ThCl2F2 [C2/m] by PET-MAD, harmonic, on a structure that the potential relaxed and DFT didn't -> lowest zone-center optical phonon frequency (MLIP, imaginary shown as negative) 8 cm-1, highest Γ-point phonon frequency without LO-TO splitting (machine-learning potential) 486 cm-1, lowest phonon frequency at cell-doubling wavevectors from a machine-learning potential (negative if imaginary) 3 cm-1, frequency of the most unstable phonon mode with a machine-learned interatomic potential (negative, or 0 if all modes are stable) 0 cm-1, MLIP maximum phonon frequency 487 cm-1, average vibrational frequency calculated with a machine-learned force field 205 cm-1
SrMn2O4 [Ama2] by a learned potential, harmonic, on a structure that the potential relaxed and DFT didn't -> lowest zone-center optical phonon frequency (MLIP, imaginary shown as negative) 109 cm-1, highest Γ-point phonon frequency without LO-TO splitting (machine-learning potential) 687 cm-1, lowest phonon frequency at cell-doubling wavevectors from a machine-learning potential (negative if imaginary) 58 cm-1, frequency of the most unstable phonon mode with a machine-learned interatomic potential (negative, or 0 if all modes are stable) 0 cm-1, MLIP maximum phonon frequency 702 cm-1, average vibrational frequency calculated with a machine-learned force field 343 cm-1
RbLi4Br5 [P21] by PET-MAD, harmonic (on a structure that the potential relaxed and DFT didn't) -> lowest zone-center optical phonon frequency (MLIP, imaginary shown as negative) -17 cm-1, highest Γ-point phonon frequency without LO-TO splitting (machine-learning potential) 354 cm-1, lowest phonon frequency at cell-doubling wavevectors from a machine-learning potential (negative if imaginary) -25 cm-1, frequency of the most unstable phonon mode with a machine-learned interatomic potential (negative, or 0 if all modes are stable) -25 cm-1, MLIP maximum phonon frequency 365 cm-1
CaFe2O4 [Fd-3m] by a learned potential, harmonic, on a structure that the potential relaxed and DFT didn't -> lowest zone-center optical phonon frequency (MLIP, imaginary shown as negative) 144 cm-1, highest Γ-point phonon frequency without LO-TO splitting (machine-learning potential) 677 cm-1, lowest phonon frequency at cell-doubling wavevectors from a machine-learning potential (negative if imaginary) 72 cm-1, frequency of the most unstable phonon mode with a machine-learned interatomic potential (negative, or 0 if all modes are stable) 0 cm-1, MLIP maximum phonon frequency 677 cm-1, average vibrational frequency calculated with a machine-learned force field 339 cm-1; vs observed: CaFe2O4 (Pnma): highest zone-centre phonon = 654 cm⁻¹ (single crystal, 300 K, polarized Raman scattering)
CsTl4F5 [P-1] by PET-MAD, harmonic (on a structure that the potential relaxed and DFT didn't) -> lowest zone-center optical phonon frequency (MLIP, imaginary shown as negative) 24 cm-1, highest Γ-point phonon frequency without LO-TO splitting (machine-learning potential) 268 cm-1, lowest phonon frequency at cell-doubling wavevectors from a machine-learning potential (negative if imaginary) 12 cm-1, frequency of the most unstable phonon mode with a machine-learned interatomic potential (negative, or 0 if all modes are stable) 0 cm-1, MLIP maximum phonon frequency 289 cm-1, average vibrational frequency calculated with a machine-learned force field 107 cm-1
AgI (silver iodide) [Pnma] by PET-MAD, harmonic (on a structure that the potential relaxed and DFT didn't) -> lowest zone-center optical phonon frequency (MLIP, imaginary shown as negative) 14 cm-1, highest Γ-point phonon frequency without LO-TO splitting (machine-learning potential) 123 cm-1, lowest phonon frequency at cell-doubling wavevectors from a machine-learning potential (negative if imaginary) 10 cm-1, frequency of the most unstable phonon mode with a machine-learned interatomic potential (negative, or 0 if all modes are stable) 0 cm-1, MLIP maximum phonon frequency 131 cm-1, average vibrational frequency calculated with a machine-learned force field 69 cm-1; vs observed: AgI (P63mc): highest zone-centre phonon = 112 cm⁻¹ (nanostructure, Raman scattering)
K2FeO3 [P2_1/c], element: K by a learned potential, harmonic, on a structure that the potential relaxed and DFT didn't -> lowest zone-center optical phonon frequency (MLIP, imaginary shown as negative) 57 cm-1, highest Γ-point phonon frequency without LO-TO splitting (machine-learning potential) 698 cm-1, lowest phonon frequency at cell-doubling wavevectors from a machine-learning potential (negative if imaginary) 30 cm-1, frequency of the most unstable phonon mode with a machine-learned interatomic potential (negative, or 0 if all modes are stable) 0 cm-1, MLIP maximum phonon frequency 700 cm-1, average vibrational frequency calculated with a machine-learned force field 291 cm-1
SiAs2S5 [P-42_1m] by PET-MAD, harmonic (on a structure that the potential relaxed and DFT didn't) -> lowest zone-center optical phonon frequency (MLIP, imaginary shown as negative) -57 cm-1, highest Γ-point phonon frequency without LO-TO splitting (machine-learning potential) 594 cm-1, lowest phonon frequency at cell-doubling wavevectors from a machine-learning potential (negative if imaginary) -59 cm-1, frequency of the most unstable phonon mode with a machine-learned interatomic potential (negative, or 0 if all modes are stable) -59 cm-1, MLIP maximum phonon frequency 604 cm-1
BaMg2P2 [I4/mmm], element: Ba by a learned potential, harmonic, on a structure that the potential relaxed and DFT didn't -> lowest zone-center optical phonon frequency (MLIP, imaginary shown as negative) 67 cm-1, highest Γ-point phonon frequency without LO-TO splitting (machine-learning potential) 357 cm-1, lowest phonon frequency at cell-doubling wavevectors from a machine-learning potential (negative if imaginary) 36 cm-1, frequency of the most unstable phonon mode with a machine-learned interatomic potential (negative, or 0 if all modes are stable) 0 cm-1, MLIP maximum phonon frequency 396 cm-1, average vibrational frequency calculated with a machine-learned force field 213 cm-1
Tl3AsSe3 (thallium arsenic selenide) [R3m] by a learned potential, harmonic, on a structure that the potential relaxed and DFT didn't -> lowest zone-center optical phonon frequency (MLIP, imaginary shown as negative) 24 cm-1, highest Γ-point phonon frequency without LO-TO splitting (machine-learning potential) 244 cm-1, lowest phonon frequency at cell-doubling wavevectors from a machine-learning potential (negative if imaginary) 17 cm-1, frequency of the most unstable phonon mode with a machine-learned interatomic potential (negative, or 0 if all modes are stable) 0 cm-1, MLIP maximum phonon frequency 252 cm-1, average vibrational frequency calculated with a machine-learned force field 91 cm-1
FeVO4 (iron vanadate) [I4_1md] by a learned potential, harmonic, on a structure that the potential relaxed and DFT didn't -> lowest zone-center optical phonon frequency (MLIP, imaginary shown as negative) -277 cm-1, highest Γ-point phonon frequency without LO-TO splitting (machine-learning potential) 808 cm-1, lowest phonon frequency at cell-doubling wavevectors from a machine-learning potential (negative if imaginary) -250 cm-1, frequency of the most unstable phonon mode with a machine-learned interatomic potential (negative, or 0 if all modes are stable) -277 cm-1, MLIP maximum phonon frequency 831 cm-1
Mg2Mo3F15 [P2/m] by PET-OMat, harmonic (on a structure that the potential relaxed and DFT didn't) -> lowest zone-center optical phonon frequency (MLIP, imaginary shown as negative) 48 cm-1, highest Γ-point phonon frequency without LO-TO splitting (machine-learning potential) 621 cm-1, lowest phonon frequency at cell-doubling wavevectors from a machine-learning potential (negative if imaginary) -92 cm-1, frequency of the most unstable phonon mode with a machine-learned interatomic potential (negative, or 0 if all modes are stable) -92 cm-1, MLIP maximum phonon frequency 700 cm-1
TlInF4 [Cmcm] by PET-MAD, harmonic (on a structure that the potential relaxed and DFT didn't) -> lowest zone-center optical phonon frequency (MLIP, imaginary shown as negative) 17 cm-1, highest Γ-point phonon frequency without LO-TO splitting (machine-learning potential) 548 cm-1, lowest phonon frequency at cell-doubling wavevectors from a machine-learning potential (negative if imaginary) 21 cm-1, frequency of the most unstable phonon mode with a machine-learned interatomic potential (negative, or 0 if all modes are stable) 0 cm-1, MLIP maximum phonon frequency 579 cm-1, average vibrational frequency calculated with a machine-learned force field 205 cm-1
MgFeSiO4 [Imma], element: Si by PET-OMat, harmonic (on a structure that the potential relaxed and DFT didn't) -> lowest zone-center optical phonon frequency (MLIP, imaginary shown as negative) 165 cm-1, highest Γ-point phonon frequency without LO-TO splitting (machine-learning potential) 806 cm-1, lowest phonon frequency at cell-doubling wavevectors from a machine-learning potential (negative if imaginary) 136 cm-1, frequency of the most unstable phonon mode with a machine-learned interatomic potential (negative, or 0 if all modes are stable) 0 cm-1, MLIP maximum phonon frequency 962 cm-1, average vibrational frequency calculated with a machine-learned force field 423 cm-1
Ag2PS3 [C2/m] by PET-MAD, harmonic (on a structure that the potential relaxed and DFT didn't) -> lowest zone-center optical phonon frequency (MLIP, imaginary shown as negative) -13 cm-1, highest Γ-point phonon frequency without LO-TO splitting (machine-learning potential) 546 cm-1, lowest phonon frequency at cell-doubling wavevectors from a machine-learning potential (negative if imaginary) -13 cm-1, frequency of the most unstable phonon mode with a machine-learned interatomic potential (negative, or 0 if all modes are stable) -13 cm-1, MLIP maximum phonon frequency 571 cm-1
ScBe2C2 [P-3m1], element: C by PET-MAD, harmonic (on a structure that the potential relaxed and DFT didn't) -> lowest zone-center optical phonon frequency (MLIP, imaginary shown as negative) 321 cm-1, highest Γ-point phonon frequency without LO-TO splitting (machine-learning potential) 714 cm-1, lowest phonon frequency at cell-doubling wavevectors from a machine-learning potential (negative if imaginary) 179 cm-1, frequency of the most unstable phonon mode with a machine-learned interatomic potential (negative, or 0 if all modes are stable) 0 cm-1, MLIP maximum phonon frequency 714 cm-1, average vibrational frequency calculated with a machine-learned force field 479 cm-1
SrAgAs [P6_3/mmc], element: Sr by a learned potential, harmonic, on a structure that the potential relaxed and DFT didn't -> lowest zone-center optical phonon frequency (MLIP, imaginary shown as negative) 57 cm-1, highest Γ-point phonon frequency without LO-TO splitting (machine-learning potential) 187 cm-1, lowest phonon frequency at cell-doubling wavevectors from a machine-learning potential (negative if imaginary) 44 cm-1, frequency of the most unstable phonon mode with a machine-learned interatomic potential (negative, or 0 if all modes are stable) 0 cm-1, MLIP maximum phonon frequency 217 cm-1, average vibrational frequency calculated with a machine-learned force field 117 cm-1
KAuBr4 [P2_1/c] by a learned potential, harmonic, on a structure that the potential relaxed and DFT didn't -> lowest zone-center optical phonon frequency (MLIP, imaginary shown as negative) 27 cm-1, highest Γ-point phonon frequency without LO-TO splitting (machine-learning potential) 265 cm-1, lowest phonon frequency at cell-doubling wavevectors from a machine-learning potential (negative if imaginary) 15 cm-1, frequency of the most unstable phonon mode with a machine-learned interatomic potential (negative, or 0 if all modes are stable) 0 cm-1, MLIP maximum phonon frequency 269 cm-1, average vibrational frequency calculated with a machine-learned force field 109 cm-1
TlCuHfTe3 [Cmcm], element: Tl by a learned potential, harmonic, on a structure that the potential relaxed and DFT didn't -> lowest zone-center optical phonon frequency (MLIP, imaginary shown as negative) 17 cm-1, highest Γ-point phonon frequency without LO-TO splitting (machine-learning potential) 177 cm-1, lowest phonon frequency at cell-doubling wavevectors from a machine-learning potential (negative if imaginary) -16 cm-1, frequency of the most unstable phonon mode with a machine-learned interatomic potential (negative, or 0 if all modes are stable) -16 cm-1, MLIP maximum phonon frequency 184 cm-1
Ba2TaMoO6 [Fm-3m], element: Mo by PET-OMat, harmonic (on a structure that the potential relaxed and DFT didn't) -> lowest zone-center optical phonon frequency (MLIP, imaginary shown as negative) 92 cm-1, highest Γ-point phonon frequency without LO-TO splitting (machine-learning potential) 798 cm-1, lowest phonon frequency at cell-doubling wavevectors from a machine-learning potential (negative if imaginary) 79 cm-1, frequency of the most unstable phonon mode with a machine-learned interatomic potential (negative, or 0 if all modes are stable) 0 cm-1, MLIP maximum phonon frequency 805 cm-1, average vibrational frequency calculated with a machine-learned force field 291 cm-1
high-temperature cubic rubidium perchlorate by a learned potential, harmonic, on a structure that the potential relaxed and DFT didn't -> lowest zone-center optical phonon frequency (MLIP, imaginary shown as negative) -46 cm-1, highest Γ-point phonon frequency without LO-TO splitting (machine-learning potential) 1120 cm-1, lowest phonon frequency at cell-doubling wavevectors from a machine-learning potential (negative if imaginary) -46 cm-1, frequency of the most unstable phonon mode with a machine-learned interatomic potential (negative, or 0 if all modes are stable) -47 cm-1, MLIP maximum phonon frequency 1179 cm-1
CuScTi2S6 [R-3], element: Cu by PET-MAD, harmonic (on a structure that the potential relaxed and DFT didn't) -> lowest zone-center optical phonon frequency (MLIP, imaginary shown as negative) 40 cm-1, highest Γ-point phonon frequency without LO-TO splitting (machine-learning potential) 359 cm-1, lowest phonon frequency at cell-doubling wavevectors from a machine-learning potential (negative if imaginary) 33 cm-1, frequency of the most unstable phonon mode with a machine-learned interatomic potential (negative, or 0 if all modes are stable) 0 cm-1, MLIP maximum phonon frequency 384 cm-1, average vibrational frequency calculated with a machine-learned force field 207 cm-1
Ba2SrSnN [R-3m] by PET-MAD, harmonic (on a structure that the potential relaxed and DFT didn't) -> lowest zone-center optical phonon frequency (MLIP, imaginary shown as negative) 40 cm-1, highest Γ-point phonon frequency without LO-TO splitting (machine-learning potential) 388 cm-1, lowest phonon frequency at cell-doubling wavevectors from a machine-learning potential (negative if imaginary) 18 cm-1, frequency of the most unstable phonon mode with a machine-learned interatomic potential (negative, or 0 if all modes are stable) 0 cm-1, MLIP maximum phonon frequency 397 cm-1, average vibrational frequency calculated with a machine-learned force field 119 cm-1
NaRe2O6 [P4/mmm] by PET-MAD, harmonic (on a structure that the potential relaxed and DFT didn't) -> lowest zone-center optical phonon frequency (MLIP, imaginary shown as negative) 82 cm-1, highest Γ-point phonon frequency without LO-TO splitting (machine-learning potential) 720 cm-1, lowest phonon frequency at cell-doubling wavevectors from a machine-learning potential (negative if imaginary) -67 cm-1, frequency of the most unstable phonon mode with a machine-learned interatomic potential (negative, or 0 if all modes are stable) -67 cm-1, MLIP maximum phonon frequency 798 cm-1
NbNBr [Pmmn], element: Br by PET-MAD, harmonic (on a structure that the potential relaxed and DFT didn't) -> lowest zone-center optical phonon frequency (MLIP, imaginary shown as negative) 69 cm-1, highest Γ-point phonon frequency without LO-TO splitting (machine-learning potential) 597 cm-1, lowest phonon frequency at cell-doubling wavevectors from a machine-learning potential (negative if imaginary) -99 cm-1, frequency of the most unstable phonon mode with a machine-learned interatomic potential (negative, or 0 if all modes are stable) -99 cm-1, MLIP maximum phonon frequency 641 cm-1
Pb2MnF6 [I4/mmm] by PET-OMat, harmonic (on a structure that the potential relaxed and DFT didn't) -> lowest zone-center optical phonon frequency (MLIP, imaginary shown as negative) -88 cm-1, highest Γ-point phonon frequency without LO-TO splitting (machine-learning potential) 514 cm-1, lowest phonon frequency at cell-doubling wavevectors from a machine-learning potential (negative if imaginary) -127 cm-1, frequency of the most unstable phonon mode with a machine-learned interatomic potential (negative, or 0 if all modes are stable) -127 cm-1, MLIP maximum phonon frequency 533 cm-1
NaSiBO4 [P63] by a learned potential, harmonic, on a structure that the potential relaxed and DFT didn't -> lowest zone-center optical phonon frequency (MLIP, imaginary shown as negative) 64 cm-1, highest Γ-point phonon frequency without LO-TO splitting (machine-learning potential) 1197 cm-1, lowest phonon frequency at cell-doubling wavevectors from a machine-learning potential (negative if imaginary) 47 cm-1, frequency of the most unstable phonon mode with a machine-learned interatomic potential (negative, or 0 if all modes are stable) 0 cm-1, MLIP maximum phonon frequency 1261 cm-1, average vibrational frequency calculated with a machine-learned force field 553 cm-1
La2MnGeO6 [Pn-3] by a learned potential, harmonic, on a structure that the potential relaxed and DFT didn't -> lowest zone-center optical phonon frequency (MLIP, imaginary shown as negative) -138 cm-1, highest Γ-point phonon frequency without LO-TO splitting (machine-learning potential) 753 cm-1, lowest phonon frequency at cell-doubling wavevectors from a machine-learning potential (negative if imaginary) -100 cm-1, frequency of the most unstable phonon mode with a machine-learned interatomic potential (negative, or 0 if all modes are stable) -138 cm-1, MLIP maximum phonon frequency 753 cm-1
Cs2Rh3Nb3Te12 [P1], element: Cs by a learned potential, harmonic, on a structure that the potential relaxed and DFT didn't -> lowest zone-center optical phonon frequency (MLIP, imaginary shown as negative) 27 cm-1, highest Γ-point phonon frequency without LO-TO splitting (machine-learning potential) 268 cm-1, lowest phonon frequency at cell-doubling wavevectors from a machine-learning potential (negative if imaginary) 10 cm-1, frequency of the most unstable phonon mode with a machine-learned interatomic potential (negative, or 0 if all modes are stable) 0 cm-1, MLIP maximum phonon frequency 268 cm-1, average vibrational frequency calculated with a machine-learned force field 134 cm-1
K2LiSb [Cmcm] by PET-MAD, harmonic (on a structure that the potential relaxed and DFT didn't) -> lowest zone-center optical phonon frequency (MLIP, imaginary shown as negative) 57 cm-1, highest Γ-point phonon frequency without LO-TO splitting (machine-learning potential) 457 cm-1, lowest phonon frequency at cell-doubling wavevectors from a machine-learning potential (negative if imaginary) 24 cm-1, frequency of the most unstable phonon mode with a machine-learned interatomic potential (negative, or 0 if all modes are stable) 0 cm-1, MLIP maximum phonon frequency 462 cm-1, average vibrational frequency calculated with a machine-learned force field 133 cm-1
SrIr3GaSi [P-6m2], element: Sr by PET-MAD, harmonic (on a structure that the potential relaxed and DFT didn't) -> lowest zone-center optical phonon frequency (MLIP, imaginary shown as negative) 89 cm-1, highest Γ-point phonon frequency without LO-TO splitting (machine-learning potential) 393 cm-1, lowest phonon frequency at cell-doubling wavevectors from a machine-learning potential (negative if imaginary) -45 cm-1, frequency of the most unstable phonon mode with a machine-learned interatomic potential (negative, or 0 if all modes are stable) -45 cm-1, MLIP maximum phonon frequency 412 cm-1
Rb2NaP [P6_3/mmc] by a learned potential, harmonic, on a structure that the potential relaxed and DFT didn't -> lowest zone-center optical phonon frequency (MLIP, imaginary shown as negative) 53 cm-1, highest Γ-point phonon frequency without LO-TO splitting (machine-learning potential) 180 cm-1, lowest phonon frequency at cell-doubling wavevectors from a machine-learning potential (negative if imaginary) 29 cm-1, frequency of the most unstable phonon mode with a machine-learned interatomic potential (negative, or 0 if all modes are stable) 0 cm-1, MLIP maximum phonon frequency 212 cm-1, average vibrational frequency calculated with a machine-learned force field 108 cm-1